Calculated properties

At the LDA (VWN) level, TaTe$_{2}$ (R3m) (at p = 6 GPa) shows a density of states within about 0.2 eV of the Fermi level of 0.855 states/eV per atom and a mean Fermi velocity of 2.724 10⁵ m/s. According to HSE06 hybrid DFT, Cu$_{2}$Ga$_{2}$Sn (P-3m1) has a density of states within about 0.2 eV of the Fermi level of 0.269 states/eV per atom. According to BEEF-vdW, CrRh2Te4 (C2/m) (-2% biaxial strain in the (100) plane) has a density of states within about 0.2 eV of the Fermi level of 0.646 states/eV per atom, a spin polarisation near the Fermi level of -6.90 % and a largest spin moment on one atom of 2.735 μB. At the r2SCAN-L level, InGaAl2Sb4 (P222) (+1.12% shear strain between [010] and [100]) shows a density of states within about 0.2 eV of the Fermi level of 0.369 states/eV per atom. At the vdW-DF2 level, Co$_{2}$FePb (Fm-3m) (lattice fixed to that of FeCo$_{2}$Ga) shows a density of states within about 0.2 eV of the Fermi level of 1.491 states/eV per atom, a mean Fermi velocity of 1.778 10⁵ m/s, a spin polarisation near the Fermi level of -75.67 % and a largest spin moment on one atom of 2.690 μB. At the vdW-DF2 level, TaTiNb5Pd (Immm) shows a density of states within about 0.2 eV of the Fermi level of 1.283 states/eV per atom. At the r2SCAN meta-GGA level, MoAu5 (Cmmm) (remark: not the ground state) shows a density of states within about 0.2 eV of the Fermi level of 0.488 states/eV per atom, a spin polarisation near the Fermi level of 7.68 %, a shear modulus (Hill average) of 28.12 GPa, a Young's modulus (Hill average) of 79.29 GPa, a largest spin moment on one atom of 2.560 μB and a Poisson's ratio (Hill average) of 0.410. At the DFT (PBEsol) level, Al$_{4}$CoCu$_{2}$ (R-3m) shows a density of states within about 0.2 eV of the Fermi level of 0.459 states/eV per atom, a spin polarisation near the Fermi level of -12.02 % and a largest spin moment on one atom of 0.650 μB. At the r2SCAN meta-GGA level, NSc$_{2}$TiZn (P4/mmm) (-4.5% strain along [001], no Poisson relaxation) shows a density of states within about 0.2 eV of the Fermi level of 0.509 states/eV per atom, an energy relative to the unstrained cell of 33.40 meV/atom and a uniaxial stress, positive in tension of -15.85 GPa. According to r2SCAN meta-GGA, Co$_{2}$MgRhSc$_{4}$ (R-3m) (lattice fixed to that of Sc$_{4}$RhCo$_{2}$Zn) has a density of states within about 0.2 eV of the Fermi level of 0.360 states/eV per atom. According to r2SCAN meta-GGA, N$_{3}$Zr$_{4}$ (R3m) (biaxially strained by +1.6% in the (0001) plane) (remark: doubtful: the average over energy may be far from the value at the Fermi level itself, and can even change the other way) has a density of states within about 0.2 eV of the Fermi level of 0.655 states/eV per atom. According to LDA+SOC, BPt$_{2}$ (P6$_{3}$/mmc) has a density of states within about 0.2 eV of the Fermi level of 0.564 states/eV per atom. At the BEEF-vdW level, LaPd$_{2}$Zr$_{2}$ (I4/mmm) shows a density of states within about 0.2 eV of the Fermi level of 0.922 states/eV per atom. According to r2SCAN meta-GGA, AlNi$_{4}$Ti$_{2}$Zn (P-3m1) (-2.4% [1-100] uniaxial strain) has a density of states within about 0.2 eV of the Fermi level of 0.739 states/eV per atom, an energy relative to the unstrained cell of 4.450 meV/atom and a uniaxial stress, positive in tension of -4.551 GPa. At the DFT (PBEsol) level, Cu$_{2}$LaLuO$_{5}$ (Cm) (+2.4% [010] uniaxial strain) shows a density of states within about 0.2 eV of the Fermi level of 0.289 states/eV per atom, an energy relative to the unstrained cell of 3.561 meV/atom and a uniaxial stress, positive in tension of 3.773 GPa. At the r2SCAN meta-GGA level, FeCo2Ni (I-4m2) (-0.8% biaxial strain in the (001) plane) shows a density of states within about 0.2 eV of the Fermi level of 0.704 states/eV per atom, a mean Fermi velocity of 4.064 10⁵ m/s, a spin polarisation near the Fermi level of -63.25 %, a largest spin moment on one atom of 2.940 μB, an orbital moment of the most magnetic element of 0.052 μB and an energy relative to the unstrained cell of 0.673 meV/atom. At the vdW-DF-cx level, CrF$_{6}$Mn (R-3) (lattice fixed to that of CrNiF$_{6}$) shows a density of states within about 0.2 eV of the Fermi level of 0.498 states/eV per atom, a spin polarisation near the Fermi level of 94.16 % and a largest spin moment on one atom of 3.492 μB. At the r2SCAN meta-GGA level, TiNi3 (I4/mmm) shows a density of states within about 0.2 eV of the Fermi level of 0.716 states/eV per atom and a mean Fermi velocity of 2.397 10⁵ m/s. At the DFT (PBEsol) level, Pt$_{3}$Ta$_{2}$ (Cmcm) shows a density of states within about 0.2 eV of the Fermi level of 0.845 states/eV per atom. At the r2SCAN meta-GGA level, Nb4Zn3 (P6/mmm) shows a density of states within about 0.2 eV of the Fermi level of 0.475 states/eV per atom, a shear modulus (Hill average) of 104.0 GPa, a Young's modulus (Hill average) of 258.5 GPa, an elastic constant C11 of 317.0 GPa, an elastic constant C12 of 82.39 GPa and an elastic constant C13 of 97.31 GPa. According to SOGGA, CrIr$_{2}$Zn (P4/mmm) has a density of states within about 0.2 eV of the Fermi level of 0.670 states/eV per atom, a mean Fermi velocity of 4.938 10⁵ m/s, a shear modulus (Hill average) of 141.5 GPa, a Young's modulus (Hill average) of 363.1 GPa, an elastic constant C11 of 562.2 GPa and an elastic constant C12 of 113.0 GPa. At the rSCAN level, a sheet of TaS2 shows a density of states within about 0.2 eV of the Fermi level of 0.775 states/eV per atom. According to MS2, AlB$_{4}$NP$_{4}$ (R3m) has a density of states within about 0.2 eV of the Fermi level of 0.135 states/eV per atom. At the AM05 level, GaNi$_{6}$Zr (P4/mmm) shows a density of states within about 0.2 eV of the Fermi level of 0.807 states/eV per atom. At the DFT-LDA level, bcc Ni shows a density of states within about 0.2 eV of the Fermi level of 1.855 states/eV per atom, a mean Fermi velocity of 2.898 10⁵ m/s and a largest spin moment on one atom of 0.000 μB. Experimentally, Ni (Fm-3m) has an ordered moment of 0.62 μB (for Ni, neutron scattering). According to HSE06 hybrid DFT, AgS$_{2}$Te (Pmn2$_{1}$) (at p = 1 GPa) has a density of states within about 0.2 eV of the Fermi level of 0.114 states/eV per atom. According to TASK, AgCoTa (Cmcm) (+1.6% [010] uniaxial strain) has a density of states within about 0.2 eV of the Fermi level of 0.519 states/eV per atom. At the LAK level, GeSc$_{4}$Se$_{2}$Sn (P2/m) shows a density of states within about 0.2 eV of the Fermi level of 0.241 states/eV per atom. At the PBEsol+SOC level, FePdPt$_{2}$ (Pmmm) (lattice fixed to that of FePt$_{2}$Ni) shows a density of states within about 0.2 eV of the Fermi level of 0.983 states/eV per atom, a largest spin moment on one atom of 2.809 μB and a largest orbital moment on one atom, in size of 0.065 μB. According to DFT-LDA, Al$_{3}$Cu$_{3}$Ir$_{2}$ (P3m1) (biaxially strained by +0.5% in the (0001) plane) has a density of states within about 0.2 eV of the Fermi level of 0.318 states/eV per atom. According to DFT-LDA, HfNbF6 (Fm-3m) (-0.5% biaxial strain in the (111) plane) has a density of states within about 0.2 eV of the Fermi level of 1.262 states/eV per atom. At the r2SCAN+SOC level, SrCrFeP2 (I-4m2) shows a density of states within about 0.2 eV of the Fermi level of 0.482 states/eV per atom, a largest spin moment on one atom of 2.127 μB and a largest orbital moment on one atom, in size of 0.042 μB.